RbNa2Tl4I7 (I4/mmm) by hybrid DFT (HSE06) → computed minimum direct energy gap 3.14 eV, computed band gap in the presence of spin-orbit coupling 2.67 eV, ρ 5.03 g/cm³, energy relative to competing phases 17 meV atom⁻¹
rhombohedral Gd15TiO24 (R-3, #148) by hybrid DFT (HSE06) → computed minimum direct energy gap 2.48 eV, computed band gap in the presence of spin-orbit coupling 2.38 eV
tetragonal Cd2SbI (I-42d, #122) by hybrid DFT (HSE06) → computed minimum direct energy gap 1.51 eV, computed band gap in the presence of spin-orbit coupling 1.27 eV
orthorhombic LiCuSiS3 (C222_1, #20) by hybrid DFT (HSE06) → computed minimum direct energy gap 3.27 eV, ρ 2.91 g/cm³, energy relative to competing phases 2 meV atom⁻¹
monoclinic La4Nd2O9 (C2/m, #12) by hybrid DFT (HSE06) (remark: 4f levels left out) → computed minimum direct energy gap 5.43 eV
La3BiO3 (P42/mnm) by hybrid DFT (HSE06) → computed minimum direct energy gap 1.01 eV
monoclinic Cu2GeO3 (Cc, #9) by hybrid DFT (HSE06) → computed minimum direct energy gap 1.70 eV, computed band gap in the presence of spin-orbit coupling 1.54 eV
TlPa3O8 (P-3m1) by hybrid DFT (HSE06) → computed minimum direct energy gap 2.82 eV
Ca3(PO4)2 (R-3m) by HSEsol → computed minimum direct energy gap 7.48 eV, ρ 3.56 g/cm³, energy relative to competing phases 20 meV atom⁻¹; vs lab value: density 3.462 g/cm³ (γ (tuite structure), synthetic, directly measured density)
trigonal CdSb2O6 (P321, #150) by hybrid DFT (HSE06) → computed minimum direct energy gap 2.95 eV, computed band gap in the presence of spin-orbit coupling 2.87 eV; vs lab value: CdSb2O6 (P-31m): band gap 3.48 eV (powder, diffuse reflectance)
NaY3GeS3 (I4132) by hybrid DFT (HSE06) → computed minimum direct energy gap 0.43 eV, computed band gap in the presence of spin-orbit coupling 0.35 eV
tetragonal LiAgF4 (I-4, #82) by HSEsol → computed minimum direct energy gap 4.42 eV, computed band gap in the presence of spin-orbit coupling 4.36 eV, ρ 3.48 g/cm³, energy relative to competing phases 52 meV atom⁻¹